[RS-DDH] KSeO2F (P21/m): calculated smallest direct gap = 6.668 eV
[WC] Li1 O4 P1 Zn1 (I-4, tetragonal): calculated smallest direct gap = 5.143 eV
[DSH] Ag2 Ni1 O4 Pt1 (P2/m, monoclinic), uniaxial strain ε = -3% along [010]: calculated smallest direct gap = 2.604 eV
[HSE06] Li1 N1 Sn1 (P63mc, hexagonal), in the unit cell of LiGeN: calculated smallest direct gap = 1.672 eV
[TASK] Br2 Ca1 (R-3m, rhombohedral), in the unit cell of CaCl2: calculated smallest direct gap = 6.217 eV
[PBEsol] H1 Na1 Te1 (P21/m, monoclinic): calculated smallest direct gap = 1.926 eV
[HISS] Ge1 Ru4 Si3 (R3, rhombohedral), 4 GPa: calculated smallest direct gap = 1.058 eV
[r2SCAN] Co2WSi3 (P-4m2): calculated smallest direct gap = 0.667 eV
[HSE06] Ge-I, 2 GPa: calculated smallest direct gap = 1.049 eV
[HSE06] YC3O6H3 (R3m, rhombohedral): calculated smallest direct gap = 5.870 eV
[HSE06] Be1 Cd1 Hg1 Te3 (Cm, monoclinic): calculated smallest direct gap = 1.479 eV
[r²SCAN+D4] Ag1 Na1 O2 (C2/c, monoclinic): calculated smallest direct gap = 1.876 eV
[HSE06@PBE] low cristobalite (SiO2): calculated smallest direct gap = 7.407 eV; vs expt.: SiO2 (P42/mnm): optical gap 8.75 eV (single crystal, 290 K, optical absorption threshold)
[HSE06] Cd3 S5 Se1 Zn3 (P3m1, trigonal): calculated smallest direct gap = 2.282 eV
[PBEsol] C1 Mg1 N2 (R-3m, rhombohedral): calculated smallest direct gap = 4.496 eV
[PBE0-1/3] Ba3 O9 Y4 (R-3, rhombohedral), in the unit cell of Ba3In4O9: calculated smallest direct gap = 6.898 eV; vs expt.: unstrained Ba3 O9 Y4 (R3): band gap 5.59 eV (powder, diffuse reflectance)
[r2SCAN] sinoite (Si2N2O), +4.5% equibiaxial strain in (001): calculated smallest direct gap = 4.973 eV
[RS-DDH] B1 Br1 Cl1 I1 (P21/m, monoclinic), 2 GPa: calculated smallest direct gap = 5.377 eV
[evGW0@r²SCAN] Al1 In1 Sb2 (P3m1, trigonal): calculated smallest direct gap = 1.244 eV
[M11] elpasolite Cs2AgBiBr6, +0.5% equibiaxial strain in (001): calculated smallest direct gap = 7.861 eV; vs expt.: Cs2AgBiBr6 (Fm-3m): smallest direct gap 2.5 eV (film, optical absorption)
[HSE06] InAlS2 (Pnma): calculated smallest direct gap = 1.666 eV
[PBEsol] SrSnN2 (I-42d): calculated smallest direct gap = 1.166 eV
[HSE06] KRbLaYTe4 (P2/m), -0.8% biaxial strain in the (001) plane: calculated smallest direct gap = 2.073 eV, E(ε) − E(0) = 0.868 meV per atom, half-trace of the in-plane stress tensor (compression negative) = -0.455 GPa
[vdW-DF3-opt2] InGa5P3As3 (P3m1) (remark: doubtful: the gap is so narrow that the bands may be crossed or inverted): calculated smallest direct gap = 0.134 eV